| Formula | Symmetry | System | experiment | Functional | Remark | Highest Γ-point phonon frequency [cm^-1] |
|---|---|---|---|---|---|---|
| tetragonal copper silver chloride CuAgCl₂ | P-4m2 | at 3 GPa | - | DFT (PBEsol) | without LO-TO splitting | 267 |
| tetragonal CuIn₂SbS₂ | I-4m2 | - | - | PBE+D3(BJ) | without LO-TO splitting | 283 |
| monoclinic ordered Si₀.₅Ge₀.₅ | P2₁/m | +2% equibiaxial strain in (001), other strain components zero | Si0.5Ge0.5 (diamond-type random alloy, Fd-3m): highest zone-centre phonon 490 cm⁻¹ (film, 300 K, Raman scattering) | MACE-MPA-0 (machine-learned potential) | without LO-TO splitting | 391 |
| trigonal ordered NbMo₀.₅W₀.₅Fe₄ | P3m1 | - | - | PET-OMat-S (machine-learned potential) | without LO-TO splitting | 353 |
| tetragonal tantalum silicide Ta₂Si | I4/mcm | (100) plane strained biaxially by -1% | - | DFT-LDA | without LO-TO splitting | 457 |
| 2H-WSe₂ | - | (0001) plane strained biaxially by -1.5% | unstrained WSe2 (P63/mmc): highest zone-centre phonon 310 cm⁻¹ (resonant Raman scattering) | GFN1-xTB (tight binding) | without LO-TO splitting | 316 |
| tetragonal Ca₃Hg₂ intermetallic | P4/mbm | - | - | SevenNet-l3i5 (machine-learned potential) | without LO-TO splitting | 165 |
| orthorhombic titanium tin oxide TiSn₃O₈ | Immm | - | - | rigid-ion Morse (force field) | without LO-TO splitting | 879 |